| compound | symmetry | system | functional | remark | result | measured |
|---|---|---|---|---|---|---|
| diiron silicide | P4/mmm, #123 | Co on the Fe site (Co_Fe) (next to 12 Fe and 2 Si), 1 in 16 | PBEsol+DMFT | - | largest lasting moment of a d shell in the paramagnet 2.231 μB; largest instantaneous moment of a d shell 2.558 μB | - |
| NbW4Mo | P3m1 | - | PET-OMAD-S (machine-learned potential) | without LO-TO splitting | top optical phonon 241 cm-1 | - |
| Cu2MnGaSe4 | I-42m | neutral Mn vacancy, 32-atom cell, from the pure elements | r²SCAN | doubtful: it includes the strain energy of another functional's geometry | defect formation energy 2.72 eV | - |
| Pd4Sc5Si6 | Immm, #71 | Ag on the Pd site (Ag_Pd), 8.33% Ag | r²SCAN | - | lattice constant a 3.985 Å; lattice constant b 9.495 Å; lattice constant c 13.21 Å; mean distance from the doped site to its 11 nearest neighbours 2.849 Å; change in volume per atom 0.389 % | - |
| V4W3 | I4/mmm, #139 | - | r²SCAN | - | volume 14.3 Å³/atom | - |
| (110)-oriented Heusler Au2DyIn surface | - | 4.9 Å film | HSE06 | - | calculated band gap 0.00 eV | - |
| titanium aluminide | Pmma, #51 | Mo on the Ti site (Mo_Ti) (next to 6 Al and 6 Ti), 1 in 16 | optB86b-vdW | doubtful: it includes the strain energy of another functional's geometry | substitution energy 0.06 eV | - |
| Rh5Ge2Si | Pbam | (100) surface, 10.7 Å film | HSE06 | - | calculated band gap 0.00 eV | - |
| PdSnS4 | P2/m | sheet, 1 layer | rVV10 | - | electron affinity 5.61 eV | - |
| FePdSi2Y | I-4m2, #119 | neutral Fe interstitial (Fe_i), 25-atom cell | HSE06 | - | density of states within about 0.4 eV of the Fermi level 0.280 states/eV per atom | - |
| AuInPd2Sn2 | P-3m1, #164 | - | PET-MAD-S 1.6 (machine-learned potential) | - | energy of formation -0.26 eV/atom | - |
| IrRhZnSi | F-43m | - | PBEsol | - | volume 12.9 Å³/atom | - |
| delta-chromium | - | substitutional Ta (Ta_Cr) (14-fold site), 1 in 32 | r²SCAN | - | density of states within about 0.4 eV of the Fermi level 0.706 states/eV per atom | - |
| IrLa4O7 | C2/m, #12 | Ba on the La site (Ba_La) (8-fold site), 1 in 12 | PBEsol | - | density of states within about 0.4 eV of the Fermi level 0.325 states/eV per atom | - |
| Nd2CuZn4Ga3 | P-4m2 | - | PBEsol | - | volume 18.0 Å³/atom | - |
| CGe2Si3 | Cmc2_1, #36 | - | LDA | - | energy of formation 0.07 eV/atom | - |
| Al3IrNb2 | P6_3/mmc, #194 | - | r²SCAN | - | density 8.234 g/cm³; mean distance to the nearest neighbour 2.612 Å; lattice constant a 5.175 Å; lattice constant c 7.981 Å; mean distance from Nb to its 16 nearest neighbours 3.011 Å | - |
| Cd5ZnS5Te | Cm | neutral H interstitial, 36-atom cell, from the pure elements | r²SCAN+D3(BJ)+SOC | doubtful: it includes the strain energy of another functional's geometry | defect formation energy 1.90 eV | - |
| tantalum diselenide | R-3m, #166 | 2D sheet, 4 layers | r²SCAN+D3(BJ) | - | work function 4.78 eV | TaSe2 (P63/mmc): work function 5.5 eV (film, 4 layers, in-situ ultraviolet photoemission) |
| (100)-oriented GeLi2RaSe4 surface | I-42m, #121 | 3.5 Å film | PET-MAD-S 1.6 (machine-learned potential) | - | surface energy 0.42 J/m2 | - |
| C3GaNb4 | P6_3/mmc, #194 | Hf on the Nb site (Hf_Nb) (3-fold site), 4.17% Hf | PBEsol | - | density of states within about 0.4 eV of the Fermi level 0.271 states/eV per atom | - |
| CaIMgSb | R-3m, #166 | 2D sheet, 1 layer | HSE06+D3 | - | mean electron mass 0.25 m_e | - |
| MoTe2 | P-6m2 | sheet, 1 layer | HSE06 | - | calculated smallest direct gap 1.479 eV; hole mass (harmonic mean over directions) 0.559 m_e | bulk MoTe2 (P63/mmc): smallest direct gap 1.06 eV (spectroscopic ellipsometry) |
| Co2NiPt6 | Fmmm, #69 | - | r²SCAN | - | volume 14.0 Å³/atom | - |
| AgInSn2Te4 | P2/m, #10 | neutral Sn-on-Te antisite defect (Sn_Te) (next to 1 Ag, 2 In and 3 Sn), 32-atom cell, from the pure elements | r²SCAN | - | defect formation energy 0.99 eV | - |
| barium hexafluoronickelate(IV) | R-3m, #166 | (11-20) slab, 11.0 Å film | HISS+SOC | - | electron affinity 6.72 eV | - |
| Al2InP3 | Cc, #9 | - | PET-OMAD-S (machine-learned potential) | - | shear modulus (Hill average) 36.69 GPa; Young's modulus (Hill average) 94.88 GPa; Poisson's ratio (Hill average) 0.293; Vickers hardness (empirical estimate) 5.540 GPa; longitudinal speed of sound in a polycrystal 6.160 km/s; transverse speed of sound in a polycrystal 3.333 km/s | - |
| MgPdY | P-62m, #189 | Mn on the Mg site (Mn_Mg), 1 in 9 | r²SCAN | - | density of states within about 0.4 eV of the Fermi level 0.724 states/eV per atom; spin polarisation near the Fermi level -2.93 %; net spin moment of the cell 4.331 μB; largest spin moment on one atom 4.305 μB | - |
| Si2CGe | Cmm2 | neutral Ge vacancy (site 2 of 2), 32-atom cell | LDA | - | density of states within about 0.4 eV of the Fermi level 0.158 states/eV per atom | - |
| (110)-oriented AgHS surface | Ama2, #40 | 6.5 Å film | HSE12s | - | calculated band gap 3.22 eV | - |
| FLiO4PV | P-1, #2 | Sn on the P site (Sn_P), 1 in 4 | r²SCAN+D3(BJ)-ATM | - | net spin moment of the cell 7 μB; largest spin moment on one atom 1.616 μB | - |
| Ir6MnTi5 | Immm, #71 | - | r²SCAN | - | lattice constant a 4.170 Å; lattice constant b 6.882 Å; lattice constant c 12.35 Å | - |